{"formula": "ZrPd2Ga", "sg": "P63/mmc", "xc": "HSE06", "formation energy [eV per atom]": -0.92}
{"formula": "HgSnZn2Te4", "sg": "C2/m", "xc": "HSE06", "density of states within about 0.2 eV of the Fermi level [states/eV per atom]": 0.168, "shear modulus (Hill average) [GPa]": 23.18, "Young's modulus (Hill average) [GPa]": 60.64, "Poisson's ratio (Hill average)": 0.308, "longitudinal speed of sound in a polycrystal [km/s]": 3.333, "transverse speed of sound in a polycrystal [km/s]": 1.756}
{"formula": "Ti2Cu3Ga", "sg": "R-3m", "xc": "PBEsol", "bulk modulus [GPa]": 148}
{"formula": "ordered W0.5Mo0.5Pt", "sg": "Cmmm", "xc": "PBEsol", "calculated band gap [eV]": 0.00}
{"formula": "BaGa3Al", "sg": "I4mm", "xc": "AM05+SOC", "calculated band gap [eV]": 0.00}
{"formula": "Cd2Pb2BiAs3", "sg": "C2", "xc": "r²SCAN", "density of states within about 0.2 eV of the Fermi level [states/eV per atom]": 0.067}
{"formula": "magnesium sulfide", "sg": "P63mc", "xc": "PBEsol", "volume [Å³ per atom]": 22.6, "measured": "MgS (Fm-3m): volume = 17.61 Å³/atom (diffraction)"}
{"formula": "YIn5Bi2O14", "sg": "C2/m", "xc": "PBEsol", "bulk modulus [GPa]": 154}
{"formula": "MgPd2Al", "sg": "Fm-3m", "xc": "LDA", "Poisson's ratio (Hill average)": 0.367, "longitudinal speed of sound in a polycrystal [km/s]": 5.212, "transverse speed of sound in a polycrystal [km/s]": 2.386, "elastic Debye temperature [K]": 329.9}
{"formula": "GeBi2Te4", "sg": "R-3m", "case": "at 1.5 GPa", "xc": "r²SCAN+rVV10", "volume [Å³ per atom]": 31.2, "measured": "GeBi2Te4 (R-3m) at ambient pressure: volume = 29.61 Å³/atom (diffraction)"}
{"formula": "SnTi2Te6", "sg": "C2/m", "xc": "rVV10", "formation energy [eV per atom]": -0.44}
{"formula": "In2O3", "sg": "Pbcn", "case": "-0.75% uniaxial strain along [010]", "xc": "r²SCAN", "volume [Å³ per atom]": 12.3, "measured": "unstrained In2O3 (R-3c): volume = 12.61 Å³/atom (diffraction)"}
{"formula": "CaMgTi2O6", "sg": "R3", "xc": "LDA", "mean electron effective mass [electron masses]": 3.37}
{"formula": "BaPdIn", "sg": "P-6m2", "xc": "HSE06", "formation energy [eV per atom]": -0.63}
{"formula": "Zr2CN4", "sg": "P-3m1", "xc": "r²SCAN", "density [g/cm³]": 4.724, "mean distance to the nearest neighbour [Å]": 1.730, "lattice constant a [Å]": 3.552, "lattice constant c [Å]": 8.057, "mean distance from the Zr site to its 4 nearest neighbours [Å]": 2.125}
{"formula": "ordered In0.25Al0.75P0.75Sb0.25", "sg": "P3m1", "xc": "MACE-MPA-0 (machine-learned potential)", "bulk modulus [GPa]": 73}
{"formula": "KLiCdSe2", "sg": "I-4m2", "case": "on the lattice of KLiMgSe2", "xc": "evGW0@r²SCAN", "calculated band gap [eV]": 2.88}
{"formula": "PbCu2O3", "sg": "Cmmm", "xc": "LDA", "remark": "doubtful: it includes the strain energy of another functional's geometry", "formation energy [eV per atom]": -0.83}
{"formula": "VAu2", "sg": "Immm", "xc": "PET-OMat-S (machine-learned potential)", "remark": "not the ground state; doubtful: it relaxed to a cell whose proportions differ from the given one's by over 8%", "bulk modulus [GPa]": 127}
{"formula": "Mg5ZnS2Te4", "sg": "P3m1", "case": "+2.4% biaxial strain in the (0001) plane, other dimensions held", "xc": "PBEsol", "lowest optical phonon at the zone centre (negative if imaginary) [cm⁻¹]": 24.10}
{"formula": "Rb3KS2", "sg": "P-4m2", "xc": "PBEsol", "hole mass (harmonic mean over directions) [m_e]": 2.493, "shear modulus (Hill average) [GPa]": 8.24, "Young's modulus (Hill average) [GPa]": 21.48, "elastic constant C11 [GPa]": 28.80, "elastic constant C12 [GPa]": 14.73}
{"formula": "Sr4SnPbO8", "sg": "C2/m", "case": "on the lattice of Sr4TiSnO8", "xc": "r²SCAN", "static dielectric constant": 16.7}
{"formula": "TiIr7", "sg": "Fm-3m", "xc": "LDA", "volume [Å³ per atom]": 13.8}
{"formula": "SrSbPO6", "sg": "P312", "case": "on the lattice of SrSbAsO6", "xc": "HISS", "calculated band gap [eV]": 5.65}